- monoclinic Y2Hf2O7 (yttrium hafnate) [C2/m]: HSE06+BSE n at 589 nm including e–h interaction 1.970
- orthorhombic NiRhCoAl [Pmmm]: PBEsol lowest optical-branch frequency at the BZ center (negative for an imaginary mode) 152.1 1/cm
- rhombohedral Al4C3 [R-3m], +1.5% biaxial strain in the (11-20) plane, other dimensions held: r2SCAN ΔE vs. the undeformed cell 6.544 meV atom⁻¹, average in-plane stress (σxx + σyy)/2 (tensile > 0) 5.991 GPa
- tetragonal ordered TaSi1.5Ge0.5C2 [I-4m2]: optB88-vdW theoretical E_gap 0.00 eV
- monoclinic PdCsBr3 [C2/m], (100) plane strained biaxially by +4.5%: optB88-vdW V/N 37.1 Å³ per atom
- hexagonal Mo2ZrN3 [P-6m2]: PBEsol enthalpy of formation -0.81 eV/atom
- tetragonal CdGa2S4 (cadmium gallium sulfide) [P-42m]: PET-OMat-S (machine-learned potential) bulk modulus 43 GPa
- monoclinic FeCaOS [P21], (100) plane strained biaxially by +1.2%: PBEsol (remark: doubtful: the gap is so narrow that the bands may be crossed or inverted) theoretical E_gap 0.12 eV [expt.: unstrained FeCaOS (polar hexagonal layered, CaZnOS type, P63mc): band gap = 1.43 eV (powder, diffuse reflectance UV-visible spectroscopy)]
- Co2MnNiB2 [Fmm2]: HSE06 magnetization M 1.16 Bohr magnetons per atom
- tetragonal InZrSc2 [P4/mmm]: PET-OMAD-S (machine-learned potential) (remark: doubtful: it relaxed to a cell whose proportions differ from the given one's by over 8%) bulk modulus 66 GPa
- rhombohedral Al3GaBAs5 [R3m]: HSE06 theoretical E_gap 0.84 eV
- WAl5 [R32], +3.6% uniaxial strain along [1-100], other dimensions held: HSE06 lowest optical-branch frequency at the BZ center (negative for an imaginary mode) 140.3 1/cm